First-principles data

r2SCAN gives Ta4N3 [I4/mmm] a room-temperature resistivity of 31 μΩ·cm. PBEsol predicts that tetragonal TiNbC [#109] (in the unit cell of TiVC) has a room-temperature resistivity of 30 μΩ·cm. PBEsol predicts that hexagonal MgTi2B6 [#191] has a room-temperature resistivity of 10 μΩ·cm. PBEsol predicts that AgAl3 [C2/c] has a room-temperature resistivity of 8 μΩ·cm. PBEsol predicts that cubic TiTaW2 [#216] has a room-temperature resistivity of 10 μΩ·cm. r2SCAN gives orthorhombic HfGe2 [#70] a room-temperature resistivity of 15 μΩ·cm. In the lab, HfGe2 (Cmcm) shows a resistivity of 170 μΩ cm (polycrystal, 293 K, four-probe). r2SCAN gives Pt7Pd [Fm-3m] a room-temperature resistivity of 11 μΩ·cm. r2SCAN gives NbZrW [Imma] a room-temperature resistivity of 43 μΩ·cm. PBEsol gives orthorhombic Sc2HfN [#71] a room-temperature resistivity of 34 μΩ·cm. r2SCAN gives Zr2PdSi2 [P4/mbm] a room-temperature resistivity of 58 μΩ·cm. r2SCAN gives tetragonal Sr4MgAg [#123] a room-temperature resistivity of 28 μΩ·cm. r2SCAN gives hexagonal Ti3Ir2In3 [#189] (remark: doubtful) a room-temperature resistivity of 59 μΩ·cm. PBEsol predicts that hexagonal Hf2CAs [#194] has a room-temperature resistivity of 40 μΩ·cm. r2SCAN predicts that rhombohedral V2CAl [#166] (in the unit cell of V2CSn) has a room-temperature resistivity of 63 μΩ·cm. Experimentally, unstrained V2CAl (MAX phase) has a resistivity of 25 μΩ cm (300 K, residual resistivity ratio 7.1). PBEsol predicts that tetragonal LaRhGe [#129] has a room-temperature resistivity of 58 μΩ·cm. PBEsol predicts that tetragonal CaIn3Zn [#107] has a room-temperature resistivity of 13 μΩ·cm.